Simulation summary

According to HSE06, Zn2HfS4 (space group No. 164) has a calculated min. direct gap of 2.52 eV.

At the PBE level, Ca6MgPt3 (space group No. 186) shows a V/N of 27.4 Å³/atom.

According to r²SCAN, Th2VS5 (space group No. 15) has a calculated band gap of 1.38 eV.

According to r²SCAN, Lu2Ni5Zn12 (space group No. 166) has a net magnetization of 0.00 μ_B/atom.

According to r²SCAN+rVV10, LiTaNbO5(OH) (space group No. 1) has a calculated density of 5.94 g/cm^3 and an E_coh per atom of 6.28 eV/atom.

At the G0W0 with the Bethe-Salpeter equation (from r²SCAN) level, Cs2Se2 (space group No. 55) shows a calculated optical gap E_opt from G_0W_0 plus the Bethe-Salpeter equation of 2.17 eV, a lowest direct exciton energy (G0W0+BSE) of 2.24 eV and a calculated binding energy of the exciton associated with the optical gap of 1.03 eV.

According to r²SCAN+rVV10, Hg3Al2Te6 (space group No. 5) has a V/N of 33.1 Å³/atom.

According to r²SCAN+U, CrGeSbO6 (space group No. 102) has a net magnetization of 0.00 μ_B/atom.

According to r²SCAN+rVV10, FeSb2Se4 (space group No. 12) has a net magnetization of 0.00 μ_B/atom.

According to r²SCAN+U, CoPtO3 (space group No. 12) has a calculated density of 9.36 g/cm^3 and a decomposition energy ΔEd (compound minus competing phases) of 74 meV/atom.

According to PBE, V2MoN3 (space group No. 194) has a V/N of 9.1 Å³/atom.

In the lab, LuSBr (FeOCl type, Pmmn) shows a density of 5.67 g/cm³ (X-ray density). At the r²SCANh level, LuSBr (space group R-3m) shows a calculated min. direct gap of 4.16 eV, a calculated density of 5.71 g/cm^3 and a decomposition energy ΔEd (compound minus competing phases) of 120 meV/atom.

According to HSE06, Ag5BiSe4 (space group No. 36) has a calculated min. direct gap of 0.83 eV.

According to PBE, Ti5SnS4 (space group P-6m2) has a V/N of 16.1 Å³/atom.

According to PBE0, MgBeF4 (space group No. 63) has a formation energy of -3.52 eV/atom.

At the r²SCAN+rVV10 level, Hf4S (space group No. 194) shows a calculated density of 12.12 g/cm^3, a decomposition energy ΔEd (compound minus competing phases) of 43 meV/atom, an E_coh per atom of 6.64 eV/atom and a density of states at the Fermi energy of 0.59 per eV per atom.

According to r²SCAN, PbSnAs2 (space group No. 156) has a bulk elastic modulus of 33 GPa.

According to r²SCAN, Sc2PtSn (space group Pnma) has a calculated density of 7.96 g/cm^3, a decomposition energy ΔEd (compound minus competing phases) of 16 meV/atom, an E_coh per atom of 5.28 eV/atom and a density of states at the Fermi energy of 0.15 per eV per atom.

At the G0W0 from r²SCAN, before the exciton level, Na2BO2(OH) (space group No. 62) shows a calculated G0W0 band gap without excitonic effects of 7.63 eV.

At the r²SCAN+rVV10 level, Na4AgVCl8 (space group Cmmm) shows a calculated density of 2.68 g/cm^3, a decomposition energy ΔEd (compound minus competing phases) of 7 meV/atom and an E_coh per atom of 3.45 eV/atom.

At the r²SCAN level, Fe2RhSi (space group R-3m) shows a maximum local magnetic moment of 3.16 Bohr magnetons, a μ0M of 1.26 T, a modulus of the electron spin polarization P(EF) of 9 % and an energy advantage of parallel spin alignment over the best alternative arrangement of 138 meV per magnetic atom.

At the r²SCAN level, CaCr4Al8 (space group No. 139) shows a calculated density of 3.58 g/cm^3, a decomposition energy ΔEd (compound minus competing phases) of 6 meV/atom, an E_coh per atom of 3.69 eV/atom and a density of states at the Fermi energy of 0.23 per eV per atom.

At the r²SCAN+rVV10 level, SrBrCl (space group No. 156) shows a calculated density of 3.33 g/cm^3, a decomposition energy ΔEd (compound minus competing phases) of 121 meV/atom and an E_coh per atom of 4.17 eV/atom.

According to PBE, Li3BSe3 (space group No. 176) has a modulus of rigidity (G) of 7 GPa and a tensile modulus of 18 GPa.

At the r²SCAN level, orthorhombic ZnSb (space group Pbca) shows a net magnetization of 0.00 μ_B/atom.

When ZnC2O4·2H2O (C2/c) is measured, the volume is 9.58 Å³/atom (293 K, diffraction). At the r²SCAN+rVV10 level, ZnC2O4·2H2O (space group C2/c) shows a V/N of 8.9 Å³/atom.

Experimentally, Li3N (P6/mmm) has a volume of 11.36 Å³/atom (diffraction). At the r²SCAN+rVV10 level, β-Li3N (space group P63/mmc) shows a V/N of 8.4 Å³/atom.

When Ag2SnTe3 (phase not stated) is measured, the band gap is 0.08 eV (electrical). At the HSE06 level, Ag2SnTe3 (space group Cc) shows a calculated band gap of 0.48 eV.

At the r²SCAN level, Li5Mn3P4 (space group No. 111) (remark: the magnetic order is undecided) shows a net magnetization of 0.33 μ_B/atom.

According to r²SCAN, NaCu6O8 (space group No. 225) has a V/N of 12.3 Å³/atom.

At the PBE level, GdCu5 (space group No. 191) shows a calculated density of 8.64 g/cm^3, an E_coh per atom of 3.74 eV/atom and a density of states at the Fermi energy of 0.57 per eV per atom.

According to a study of an altermagnet's splitting in HSE06 (with r²SCAN+U's k-mesh correction), KCr3F9 (space group No. 15) (remark: from a coarse k-mesh) has a mean AM spin splitting at the HSE06 level of 0.011 eV.